Simulation summary

1. Tl2Te (space group C2/c): OFR2 average volume per atom 32.9 Å^3/atom; vs measured: volume = 32.68 Å³/atom (293 K, diffraction)
2. Cs2MgGe3Se8 (space group P212121): revPBE+D3 average volume per atom 30.0 Å^3/atom; vs measured: volume = 30.95 Å³/atom (293 K, diffraction)